First-principles data

compound, symmetry, system, theory, remark, result, experimental value
Re3Si4, "I4/mmm, no. 139", at 4 GPa, PET-MAD-S 1.6 (machine-learned potential), without LO-TO splitting, ω_max(Γ) 431 cm^-1, -
TaWAu8, "Cmmm, no. 65", -, HISS, -, atomic volume 17.1 Å^3/atom, -
AgHg2GaS4, "I-42m, no. 121", +2% biaxial strain in the (001) plane, PET-OMat-S (machine-learned potential), -, lowest Γ-point phonon frequency excluding acoustic modes (imaginary reported as negative) 27.95 cm^-1, -
InGaZnO4, R3m, -3% biaxial strain in the (0001) plane, GGA-PBEsol, -, strain-induced change in total energy 21.22 meV atom⁻¹; mean biaxial stress (tension positive) -9.706 GPa, -
Ga4PNSb2, "Amm2, no. 38", -, DFT-LDA, -, calculated energy band gap 0.00 eV, -
Hf2ZrIr6Pt3, C2/m, -, PET-OMat-S (machine-learned potential), without LO-TO splitting, ω_max(Γ) 207 cm^-1, -
MnSn, "P2_13, no. 198", -, PET-OMat-S (machine-learned potential), -, lowest Γ-point phonon frequency excluding acoustic modes (imaginary reported as negative) 82.13 cm^-1, -
stannite-type CZTS, -, -, DFT-LDA, doubtful: it includes the strain energy of another functional's geometry, ΔE_f -0.56 eV per atom, "Cu2ZnSnS4 (I-4): formation enthalpy -467.6 kJ/mol, or -0.6058 eV/atom"
Ti3WIn2, "P4/mmm, no. 123", -, PET-MAD-S 1.6 (machine-learned potential), -, compression modulus 106 GPa, -
CaCuGa3, F222, -, PBEsol+D3(BJ), -, average DOS within approximately ±0.4 eV of the Fermi level 0.329 states/eV per atom, -
ScZn3InO6, "R3m, no. 160", at 4 GPa, HSE12s+SOC, -, calculated energy band gap 3.53 eV, -
ordered Ta0.75Nb0.25AsSe, "Pm, no. 6", -, GGA-PBEsol, -, compression modulus 127 GPa, -
MgCaTe2, P4/mmm, -, DFT-LDA, -, ΔE_f -1.28 eV per atom, -
CsMgAgTe2, "Cmme, no. 67", -, HSE06+BSE, -, RI at 589 nm (incl. excitons) 2.632, -
Co3Pt6CuNi2, "C2/m, no. 12", -, GGA-PBEsol, -, average DOS within approximately ±0.4 eV of the Fermi level 1.147 states/eV per atom; degree of spin polarisation around E_F -52.05 %; polycrystalline shear modulus in the Voigt-Reuss-Hill approximation 111.5 GPa; E_VRH 291.2 GPa; max. Γ phonon freq. (computed cell) 255.4 cm^-1; largest local spin magnetic moment μ_spin 1.925 Bohr magnetons, -
Mg4SnSiO8, P3m1, -, r2SCAN meta-GGA, -, harmonic mean of the directional hole effective masses 3.693 m₀, -
LiTiCu4, "F-43m, no. 216", -, GGA-PBEsol, without LO-TO splitting, ω_max(Γ) 368 cm^-1, -
ordered MnCo2Al1.5In1.5, "I4/mmm, no. 139", -, r2SCAN+rVV10, -, atomic volume 14.1 Å^3/atom, -
AgLiCdSiS4, "I-4, no. 82", -, HSE06 hybrid DFT, -, elastic constant C13 39.13 GPa; elastic constant C33 62.68 GPa; elastic constant C44 23.88 GPa; ν_H 0.323; longitudinal acoustic velocity (polycrystalline average) 4.598 km s⁻¹; isotropic aggregate V_S 2.350 km s⁻¹, -
V2TiSiC4, "P3m1, no. 156", -, r2SCAN meta-GGA, -, atomic volume 11.5 Å^3/atom, -
HfMoN2, "Pnnm, no. 58", -, PET-MAD-S 1.6 (machine-learned potential), -, ΔE_f -1.12 eV per atom, -
CrB2 (chromium diboride), "P6_3/mmc, no. 194", -, r2SCAN-L, -, calculated energy band gap 0.00 eV, "CrB2 (P6/mmm): band gap 0 eV (a metal, no gap)"
Ru3Pd3Ge2Si, "P-6, no. 174", -, MS-PBEl, -, average DOS within approximately ±0.2 eV of the Fermi level 0.975 states/eV per atom, -
Cd5HgSe4Te2, "P3m1, no. 156", "+4.5% uniaxial strain along [11-20], other dimensions held", r2SCAN meta-GGA, -, lowest Γ-point phonon frequency excluding acoustic modes (imaginary reported as negative) 17.82 cm^-1, -
ordered Mg0.5Zn0.5Ag, "P4/mmm, no. 123", -, GGA-PBEsol, -, phonon-limited basal-plane resistivity at 300 K 4.953 μΩ-cm; phonon resistivity ρ_ph parallel to c at T = 300 K 5.197 μΩ-cm; electron-phonon coupling constant λ 0.310; electron mean free path at 300 K 18.62 nm, -
CuAlSnTe4, "I-4, no. 82", -, MACE-MPA-0 (machine-learned potential), -, ΔE_f -0.28 eV per atom, -
CdCN2 (cadmium cyanamide), "R-3m, no. 166", +1.5% biaxial strain in the (11-20) plane, PET-OMat-S (machine-learned potential), -, direction-averaged lattice contribution to the thermal conductivity at 300 K 3.388 W/m-K; lattice contribution to the thermal conductivity normal to the c axis at 300 K 2.962 W/m-K; c-axis lattice thermal conductivity at 300 K 4.238 W/m-K; orientation-averaged phonon thermal conductivity at 300 K for isotopically pure material 3.405 W/m-K, -
manganese aluminum boride MAB phase, -, +3% biaxial strain in the (001) plane, HSE06 hybrid DFT, doubtful: it relaxed to a cell whose proportions differ from the given one's by over 8%, lowest Γ-point phonon frequency excluding acoustic modes (imaginary reported as negative) 207.2 cm^-1, -
ordered W0.375Mo0.625, "P-4m2, no. 115", -, r2SCAN+SOC, "doubtful: the average over energy may be far from the value at the Fermi level itself, and can even change the other way", average DOS within approximately ±0.2 eV of the Fermi level 0.490 states/eV per atom, -
AuAlSe2, "I-42d, no. 122", -, PET-OMAD-S (machine-learned potential), without LO-TO splitting, ω_max(Γ) 337 cm^-1, -
ordered In0.25Al0.75P0.5Sb0.5, "R3m, no. 160", +0.5% biaxial strain in the (0001) plane, HSE06 hybrid DFT, without LO-TO splitting, ω_max(Γ) 436 cm^-1, -
MgLa2SiO6, "I4/m, no. 87", -, MACE-MPA-0 (machine-learned potential), without LO-TO splitting, ω_max(Γ) 711 cm^-1, -